Crystal, Space group, System, Theory, Remark, Result, experiment
URu2Si2, I4/mmm, -, B3LYP, -, mean atomic volume 17.2 Å³/atom, volume = 16.37 Å³/atom (diffraction)
xenotime erbium phosphate, -, -, HSE06, the highest polar mode's, long-wavelength transverse optical (TO) phonon frequency 1079 cm⁻¹, -
spinel mercury chromium sulfide, -, -, HSE06+D3, D3 may have made this false; the highest polar mode's, long-wavelength transverse optical (TO) phonon frequency 386 cm⁻¹, -
C15 LuRh2, -, -, BLYP, -, mean atomic volume 18.2 Å³/atom, volume = 16.99 Å³/atom (diffraction)
B2 nitinol, -, -, vdW-DF-cx, -, net magnetization 0.00 μB per atom, -
orthorhombic BaZn2As2, -, -, rVV10, -, ΔHf -0.69 eV atom⁻¹, -
Sb5O7I, P21/c, on the r2SCAN+rVV10 structure, HSE06, -, computed bandgap 3.56 eV, "optical gap = 3.3 eV (2MC, single crystal, 298 K, optical absorption edge)"
UAl3 (uranium trialuminide), Pm-3m, -, r²SCAN+D3, -, mean atomic volume 19.4 Å³/atom, volume = 19.23 Å³/atom (diffraction)
Ba3GeS5, Pnma, -, r²SCAN+rVV10, -, ΔHf -1.90 eV atom⁻¹, -
B2 HoRh, -, -, HSEsol, 4f moments left out, net magnetization 0.00 μB per atom, -
lorandite (TlAsS2), -, -, r²SCAN-L, -, mean atomic volume 27.3 Å³/atom, volume = 25.86 Å³/atom (diffraction)
MnP-type iridium monosilicide, Pnma, -, r²SCAN0, -, mean atomic volume 13.8 Å³/atom, volume = 13.99 Å³/atom (diffraction)
Ni2HfGa, Fm-3m, -, vdW-DF3-opt2, -, mean atomic volume 13.8 Å³/atom, volume = 13.81 Å³/atom (diffraction)
lacunar spinel GaNb4S8, -, -, r²SCAN-L, -, ΔHf -1.17 eV atom⁻¹, -
rock-salt cerium nitride, -, -, PBEsol, -, spin contribution to the Ce magnetic moment 0.00 μ_B, -
SrCd2Sb2, P-3m1, -, revPBE, -, unit cell dimension a 4.839 Å; cell parameter along the c axis 7.993 Å, "a = 4.709, c = 7.822 Å (diffraction)"